Simulation summary

| Compound | Symmetry | System | Method | Remark | Result | experiment |
|---|---|---|---|---|---|---|
| PbTiBr6 | - | freestanding sheet, +1.6% uniaxial strain along the shortest lattice vector | DFT (LDA) | - | hole mass (harmonic mean over directions) 0.918 m_e; energy relative to the unstrained cell 0.161 meV/atom; uniaxial stress, positive in tension 0.083 N/m | - |
| SnGeSTe | R3m | - | B3LYP | - | calculated smallest direct gap 0.939 eV | - |
| NiV2O3F6 | Cc | - | PBE+U | - | volume 13.6 Å³ per atom | - |
| normal spinel MgGa2O4 | - | -3% isotropic strain within the (001) plane | DFT-PBE | doubtful | hole mass (harmonic mean over directions) 1.437 m_e | - |
| w-BN | P63mc | (11-20)-plane biaxial strain: +1.6%, cell clamped out of plane | HSE06@PBE | - | calculated smallest direct gap 9.755 eV | BN (hexagonal (layered), P63/mmc): smallest direct gap = 6.42 eV (film, 300 K, photocurrent excitation spectroscopy) |
| Ca2PH | P-6m2 | under 6 GPa | DFT-HSE06 | - | calculated band gap 2.17 eV | - |
| TiSnSi2O8 | P3 | under 4 GPa | DFT-r2SCAN | - | mean electron mass 1.62 electron masses | - |
| HgCdSeTe | Amm2 | - | DFT-PBEsol | - | density 8.146 g/cm³; mean distance to the nearest neighbour 2.746 Å; lattice constant a 5.584 Å; lattice constant b 5.687 Å; lattice constant c 6.671 Å; mean distance from the Cd site to its first shell of neighbours 2.654 Å | - |
| SnGeS2 | Pmn21 | - | rev-vdW-DF2 | doubtful | mean electron mass 0.25 electron masses | - |
| NiAs-type NiTe | P63/mmc | +1% isotropic strain within the (0001) plane | vdW-DF-cx | - | volume 18.2 Å³ per atom | unstrained NiTe (P63/mmc): volume = 18.15 Å³/atom (diffraction) |
| AuCu3OS | R3m | - | DFT-PBE | doubtful | calculated band gap 1.14 eV | - |
| Cs3RbCl4 | Cmmm | - | DFT-PBEsol | - | calculated band gap 4.77 eV | - |
| ordered WS0.5Se1.5 | P-6m2 | -2% uniaxial deformation along [11-20] | PET-MAD-S 1.6+D3(BJ) (machine-learned potential) | - | volume 19.8 Å³ per atom | - |
| ordered Mo0.625W0.375 | Im-3m | - | r²SCAN+rVV10 | - | calculated band gap 0.00 eV | - |
| NbMoS4 | P-6m2 | - | DFT (LDA) | doubtful: it includes the strain energy of another functional's geometry | energy of formation -1.15 eV per atom | - |
| rock salt TiN | - | - | DFT-PBE | - | density of states within about 0.2 eV of the Fermi level 0.406 states/eV per atom; mean Fermi velocity 7.274 10⁵ m/s | - |
| La2TiMoN4 | P-6m2 | - | DFT-PBEsol | - | density of states within about 0.2 eV of the Fermi level 0.263 states/eV per atom | - |
| Be3B2O6 | P42/mnm | -2% uniaxial deformation along [100] | DFT-PBEsol | - | lattice constant c 8.085 Å; density 3.183 g/cm³; mean distance to the nearest neighbour 1.531 Å; shortest distance from O to its first shell of neighbours 1.455 Å; longest distance from O to its first shell of neighbours 1.475 Å; mean transverse strain 0.657 % | - |
| NiCuAl5 | Cm | - | SevenNet-l3i5 (machine-learned potential) | - | energy of formation -0.26 eV per atom | - |
| Si4CGe3 | Amm2 | - | DFT-PBEsol | - | energy of formation 0.24 eV per atom | - |
| LaAsS3 | P21/m | - | AM05 | doubtful: it includes the strain energy of another functional's geometry | energy of formation -1.24 eV per atom | - |
| ordered Ge0.9Si0.1 | I-4m2 | +2.25% [100]/[001] shear strain | PET-OMAD-S (machine-learned potential) | - | lowest optical phonon at the zone centre (negative if imaginary) 59.82 cm⁻¹ | - |
| Pb3ZrTi2O9 | Cmm2 | +2.4% uniaxial deformation along [010] | DFT-PBE | - | lattice constant a 5.606 Å; lattice constant b 17.12 Å; lattice constant c 4.402 Å; density 7.485 g/cm³; mean distance to the nearest neighbour 2.028 Å; shortest distance from O to its first shell of neighbours 1.747 Å | - |
| wurtzite HgTe | - | lattice fixed to that of CdTe | PBEsol+U | - | calculated band gap 0.00 eV | unstrained HgTe (phase not stated): band gap = 0.0 eV (zero-gap material) |
| LiPSe2 | C2/m | - | r²SCAN+D3(BJ) | - | volume 20.8 Å³ per atom | - |
| AlCu | P-6m2 | - | DFT (LDA) | - | density of states within about 0.2 eV of the Fermi level 0.220 states/eV per atom; mean Fermi velocity 8.575 10⁵ m/s | - |
| rorisite (CaFCl) | P4/nmm | - | DFT-PBEsol | - | static permittivity 10.5 | - |
| GaBN2 | P3m1 | - | DFT-HSE06 | - | calculated smallest direct gap 4.787 eV | - |
| Sn2Ge2SSe3 | Pm | +1.5% shear strain between [001] and [100] | r²SCAN+rVV10 | - | calculated band gap 1.02 eV | - |
| LaB2 | P6/mmm | +3% biaxial strain in the (11-20) plane | optB88-vdW | - | volume 14.1 Å³ per atom | - |
| InGaSeTe | R3m | - | PBE+D3(BJ) | doubtful | shear modulus (Hill average) 16.55 GPa; Young's modulus (Hill average) 41.16 GPa; elastic constant C11 63.88 GPa; elastic constant C12 18.31 GPa; elastic constant C13 12.61 GPa; elastic constant C33 36.27 GPa | - |
| CuIn2GeO6 | P-6m2 | - | DFT-PBEsol | - | density of states within about 0.2 eV of the Fermi level 0.122 states/eV per atom; spin polarisation near the Fermi level 12.62 %; largest spin moment on one atom 0.603 μB | - |